Simulation summary

[rMS-RPBEl] Ba₂MnO₆Sr [No. 225]: calculated band gap = 0.00 eV
[DFT-HSE06] N₂V₂WZr [No. 11]: calculated band gap = 0.00 eV
[DFT (LDA)] Co₄CuMnSn₂ [No. 123], +1.5% biaxial strain parallel to (001): calculated band gap = 0.00 eV
[N12-SX] Ga₃In₃PSb₅ [No. 25]: calculated band gap = 0.00 eV
[rMS-RPBEl] Ir3CuAl6 [P3m1]: calculated band gap = 0.00 eV
[DFT-HSE06] C₃Ga₆N₂ [No. 166] (remark: doubtful): calculated band gap = 0.34 eV
[DFT-PBEsol] Sn2Zn3Te2O3 [P1]: calculated band gap = 0.63 eV
[OFR2] Al₃Cu₂Pt [No. 123]: calculated band gap = 0.00 eV
[PBEsol+D3] F₄La₂SrTe₂ [No. 139], uniaxially strained by +1% along [001]: calculated band gap = 0.81 eV
[DFT-PBEsol] Ge₄P₄Ru [No. 1], -2.25% uniaxial deformation along [100], cell otherwise fixed: calculated band gap = 1.00 eV
[rSCAN] MnPd [P4/mmm], +1.5% uniaxial strain along [001]: calculated band gap = 0.00 eV
[DFT (LDA)] Cd₂PbSe₂Te [No. 71]: calculated band gap = 0.00 eV
[PBEsol+DMFT] Mn2CuCd [F-43m]: calculated band gap = 0.00 eV
[MS-B86bl] CdSTe₂Zn₂ [No. 21], -2% biaxial strain parallel to (001): calculated band gap = 0.00 eV
[DFT-r2SCAN] ZnTe [P6422], at 6 GPa: calculated band gap = 1.14 eV [measured: ZnTe (F-43m) at ambient pressure: band gap = 2.26 eV (bulk)]
[LAK] AgAu₃Sn₄ [No. 146] (remark: doubtful: it relaxed to a cell whose proportions differ from the given one's by over 8%): calculated band gap = 0.00 eV
[DFT-HSE06] η-AuSn₄ [No. 68]: calculated band gap = 0.00 eV
[DFT-HSE06] B20 CrGe [P213], -1.5% uniaxial strain along [111]: calculated band gap = 0.00 eV
[DFT-PBEsol] TaWN2 [Imm2]: calculated band gap = 0.00 eV
[DFT-PBEsol] AgBa₂O₄Y [No. 123]: calculated band gap = 1.94 eV
[DD-r2SCANH] C₆F₄I₂ [No. 14], -2% biaxial strain parallel to (001): calculated band gap = 5.63 eV
[r2SCAN+rVV10] tin diselenide (SnSe₂) [No. 166], uniaxially strained by +2% along [112̄0]: calculated band gap = 0.58 eV [measured: unstrained SnSe2 (phase not stated): band gap = 1.0 eV (single crystal, indirect)]
[PBE0-1/3] C₂N₂Se₂Sn [No. 2]: calculated band gap = 4.08 eV
[DFT-HSE06] C₃Hf₅TaV [No. 156]: calculated band gap = 0.00 eV
[SCAN] Cu₂HgSSe₃Sn [No. 38]: calculated band gap = 0.00 eV
[rev-vdW-DF2] AsGa₃N₂ [No. 146], under an applied pressure of 3 GPa: calculated band gap = 0.00 eV
[DFT-r2SCAN] AgAuK₂S₂ [No. 187]: calculated band gap = 0.00 eV
[HSE06+D3(BJ)] ordered HfSSe₀.₅Te₀.₅ [No. 8], under an applied pressure of 4 GPa (remark: doubtful): calculated band gap = 0.20 eV
[DFT-PBEsol] ordered Zr₁.₅Ti₁.₅TaN [No. 69]: calculated band gap = 0.00 eV
[DFT (LDA)] FH₆NSi [No. 160]: calculated band gap = 4.77 eV
[HSE06+D3(BJ)] C₂₈H₂₄N₂O₄S₄ [No. 2], under an applied pressure of 3 GPa: calculated band gap = 1.36 eV
[SCAN+rVV10] zinc diarsenide (ZnAs₂) [No. 164]: calculated band gap = 0.00 eV [measured: ZnAs2 (monoclinic, P21/c): band gap = 1.05 eV (exciton optical spectroscopy)]